Cu2WS2Se2 in Fmm2, #42 ([010] axis strained by +1.6%, remaining dimensions unchanged) was studied in PBE+D3(BJ), where its calculated E_g (direct) equals 1.347 eV.
Within LAK, MgAl2O4 in R3m, #160 (-0.5% equibiaxial strain in (0001)) is found to have a calculated E_g (direct) of 5.731 eV.
Al3NP2 in P3m1 was studied in r2SCAN, where its calculated E_g (direct) equals 0.590 eV.
Within GW (G₀W₀@PBE), Sc3BiO6 in R3, #146 is found to have a calculated E_g (direct) of 4.111 eV.
Within HSE06@PBE, Zn3S2Se in P3m1, #156 (P = 3 GPa) is found to have a calculated E_g (direct) of 2.854 eV.
HfZrN2O in Cm (+4.5% biaxial strain in the (010) plane, other dimensions held) was studied in LDA, where its calculated E_g (direct) equals 1.933 eV.
SiGeO4 in Cmmm, #65 (+3% uniaxial deformation along [001]) was studied in MS2, where its calculated E_g (direct) equals 2.771 eV.
Within GW (G₀W₀@PBE), InAlN2 in P3m1, #156 ([0001] axis strained by +1.5%, remaining dimensions unchanged) is found to have a calculated E_g (direct) of 1.522 eV. Measurements on Al0.5In0.5N (alloy, wurtzite, P63mc) find an optical gap of 2.56 eV (film, sputtered on sapphire, degenerate n-type 10^20-10^21 cm-3, Burstein-Moss shifted).
Within LDA, SnSiO4 in P321 (on the lattice of GeSiO4) is found to have a calculated E_g (direct) of 2.319 eV.
NaHF2 in R-3m, #166 (-3.6% uniaxial deformation along [0001]) was studied in optB86b-vdW, where its calculated E_g (direct) equals 7.071 eV.
CdZnSnGeO6 in R3 was studied in r2SCAN, where its calculated E_g (direct) equals 2.280 eV.
AgScPBr in R3m, #160 (constrained to the KScPBr lattice) was studied in HSE06, where its calculated E_g (direct) equals 2.593 eV.
Within WC, m-HfO2 is found to have a calculated E_g (direct) of 4.081 eV. In the lab, it shows a smallest direct gap of 5.61 eV (monoclinic, powder, 300 K, diffuse reflectance).
β-Si3N4 in P63/m (-1% uniaxial strain along [0001]) was studied in PBEsol, where its calculated E_g (direct) equals 4.522 eV. In the lab, unstrained Si3N4 (γ, spinel, Fd-3m) shows a band gap of 5.05 eV.
Within HSE06, InBr in Cmcm, #63 (constrained to the InI lattice) is found to have a calculated E_g (direct) of 2.064 eV. As measured, unstrained InBr (Cmcm) has a smallest direct gap of 2.33 eV (2 K, polarised reflection).
HfZrS4 in P-3m1, #164 (P = 2 GPa) was studied in r2SCAN, where its calculated E_g (direct) equals 1.552 eV.
Within LDA, YScGa2O6 in P-3m1, #164 (+1.5% equibiaxial strain in (10-10)) is found to have a calculated E_g (direct) of 2.704 eV.
Within GW (G₀W₀@PBEsol), trigonal Te in P3_121, #152 is found to have a calculated E_g (direct) of 0.456 eV. Measurements on Te (P3121) find a band gap of 0.32 eV (hexagonal, electrical conductivity).
SiO2 in P4_2/mnm, #136 (constrained to the GeO2 lattice) was studied in r2SCAN, where its calculated E_g (direct) equals 3.509 eV.
InGaAlP3 in Cm, #8 (+0.5% uniaxial deformation along [010]) was studied in PBEsol, where its calculated E_g (direct) equals 1.593 eV.
Sc4InN5 in R-3m, #166 was studied in LDA, where its calculated E_g (direct) equals 1.283 eV.
AgP2 in P2_1/c, #14 (shear strain of +3% between the [001] and [010] directions) was studied in PBE0, where its calculated E_g (direct) equals 2.016 eV.
Within HSE06@PBE, GaAlSb2 in R3m, #160 (P = 0.5 GPa) is found to have a calculated E_g (direct) of 0.715 eV.
Within GW (G₀W₀@PBE), zincblende CdS in F-43m, #216 (+2% uniaxial deformation along [001]) is found to have a calculated E_g (direct) of 1.888 eV. When unstrained CdS (zincblende, F-43m) is measured, the band gap is 2.4 eV (300 K, direct).
B2NP in R3m, #160 (+0.75% equibiaxial strain in (0001)) was studied in GFN1-xTB (tight binding), where its calculated E_g (direct) equals 1.176 eV.
Within AM05, CdPb2Te3 in C2 is found to have a calculated E_g (direct) of 1.030 eV.
Within r2SCAN, CuAu-ordered GaAlN2 in P-4m2, #115 is found to have a calculated E_g (direct) of 3.369 eV.
Within PBE+D3(BJ), MgZnO2 in P3m1, #156 (P = 5 GPa) is found to have a calculated E_g (direct) of 1.581 eV. Experimentally, MgZnO2 (alloy, P63mc) has a band gap of 4.5 eV (film).
Sc2Ge2Te5 in P-3m1, #164 (P = 2 GPa) was studied in PBE, where its calculated E_g (direct) equals 0.627 eV.
Within PBE, α-quartz GeO2 (ε_biax = +2% in the (10-10) plane, all other strains zero) is found to have a calculated E_g (direct) of 3.204 eV. In the lab, unstrained GeO2 (hexagonal, quartz type, P3121) shows a band gap of 6.6 eV.
Ca2TiSnO6 in Pmm2 was studied in HSE06, where its calculated E_g (direct) equals 4.892 eV.
SnSi3C4 in P-43m, #215 (+1.6% uniaxial deformation along [111]) was studied in r2SCAN, where its calculated E_g (direct) equals 2.009 eV.